rhombohedral Ti2Te2P (No. 166) was studied in r²SCAN+D3(BJ), where its DOS within ~0.2 eV of EF equals 0.408 states/eV per atom.
Within HSE06 hybrid DFT, a (100)-oriented surface of low cristobalite (silica) (5.1 Å film) is found to have an IP of 9.89 eV. As measured, SiO2 (amorphous) has an ionisation energy of 9.4 eV.
Within r2SCAN meta-GGA, a neutral N vacancy in Zr2CN (R-3m) (28-atom cell, from the pure elements) (remark: doubtful: it includes the strain energy of another functional's geometry) is found to have an E_form of 3.35 eV.
the monoclinic RuRh(001) surface (No. 12) (9.2 Å film) was studied in GGA-PBE, where its DOS within ~0.2 eV of EF equals 1.582 states/eV per atom.
orthorhombic Nb2W (No. 69) was studied in optB86b-vdW, where its DOS within ~0.2 eV of EF equals 0.885 states/eV per atom and its average vF equals 5.785 10⁵ m/s.
the rhombohedral ordered PbSe0.5Te0.5(11-20) surface (No. 166) (9.0 Å film) was studied in LAK, where its computed bandgap equals 1.37 eV. Experiment gives bulk PbSe0.5Te0.5 (alloy, Fm-3m) a band gap of 0.3 eV (300 K, optical gap).
Within r²SCAN+rVV10, a (11-20) film of TlBiTe2 (about 11 Å thick, with Sc for the outermost Bi) is found to have an IP of 4.77 eV.
Germanium incorporated on the phosphorus sublattice (GeP) in monoclinic Cs2TiPS (No. 10) (1 in 5) was studied in GGA-PBEsol, where its DOS within ~0.4 eV of EF equals 0.655 states/eV per atom, its electron spin polarization in an energy window around EF equals 46.52 %, its total magnetic moment per cell equals 5.955 Bohr magnetons and its maximum atom-resolved spin moment equals 0.901 Bohr magnetons.
A sheet of MoSTe (R3m) (1 layer) was studied in rVV10 (remark: doubtful), where its IP equals 5.97 eV.
Within GFN1-xTB (tight binding), neutral antisite carbon on the germanium sublattice (CGe) (site 2 of 2) in trigonal Si3CGe2 (No. 156) (24-atom cell) is found to have a DOS within ~0.4 eV of EF of 0.086 states/eV per atom.
A neutral niobium vacancy (VNb) (site 2 of 2) in trigonal HfTaNb2N4 (No. 156) (32-atom cell) was studied in GGA-PBEsol, where its DOS within ~0.4 eV of EF equals 0.290 states/eV per atom.
A neutral Cd vacancy in CdScInO4 (R3m) (28-atom cell) was studied in PW91, where its total magnetic moment per cell equals 2 Bohr magnetons and its maximum atom-resolved spin moment equals 0.486 Bohr magnetons.
Within EAM (force field), a (101)-oriented surface of khatyrkite (Al2Cu) (7.5 Å film) is found to have a surface energy of 1.19 J/m^2.
Phosphorus incorporated on the tellurium sublattice (PTe) in CdTe (cadmium telluride) (1 in 16) was studied in DFT-LDA, where its substitution energy E_sub equals 0.98 eV.
Within SevenNet-l3i5 (machine-learned potential), hexagonal Y4Sb2S3 (No. 187) is found to have a mean atomic volume of 27.9 Å3/atom.
Within r2SCAN meta-GGA, a neutral gold vacancy (VAu) in trigonal AuCuSnBi (No. 156) (36-atom cell) is found to have a DOS within ~0.4 eV of EF of 0.392 states/eV per atom.
monoclinic TaMoGe2Si2 (No. 12) was studied in GGA-PBEsol, where its minimum nearest-neighbour distance equals 2.679 angstrom.
Within GGA-PBE, a neutral tellurium vacancy (VTe) in a sheet of Sc2Se2Te (35-atom cell) is found to have an out-of-plane distance between the outermost atoms of 6.488 angstrom, a mean outward relaxation of the nearest neighbours around the defect of 0.197 angstrom and a maximum host-atom displacement of 0.201 angstrom.
Within GGA-PBE, a neutral nitrogen vacancy (VN) (site 6 of 16) in triclinic Si2GeN4 (No. 1) (28-atom cell) is found to have a computed maximum bandgap in the neighbourhood of the Fermi energy of 1.254 eV and a computed occupied-unoccupied gap of 0.000 eV.
Within GGA-PBEsol, tetragonal RuCoPtNi (No. 99) is found to have a lowest Γ-point phonon frequency excluding acoustic modes (imaginary reported as negative) of 105.9 1/cm.
A neutral lithium vacancy (VLi) (6-fold site) in orthorhombic Li2CrO4 (lithium chromate) (No. 63) (28-atom cell, from the pure elements) was studied in r²SCAN+rVV10 (remark: doubtful: it includes the strain energy of another functional's geometry), where its E_form equals 6.09 eV.
A neutral cobalt vacancy (VCo) in cubic ZrCo2 (No. 227) (24-atom cell) was studied in GGA-PBEsol, where its mean outward relaxation of the nearest neighbours around the defect equals 0.002 angstrom and its maximum host-atom displacement equals 0.025 angstrom.
Within BLYP+D3(BJ), neutral antisite sulfur on the zinc sublattice (SZn) in zinc-blende ZnS (32-atom cell, Zn-rich) (remark: doubtful: it includes the strain energy of another functional's geometry) is found to have an E_form of 5.70 eV.
tetragonal ordered Cs0.5Rb0.5Cl0.5I0.5 (No. 99) was studied in r²SCAN+rVV10, where its computed maximum bandgap in the neighbourhood of the Fermi energy equals 4.564 eV and its computed occupied-unoccupied gap equals 4.564 eV.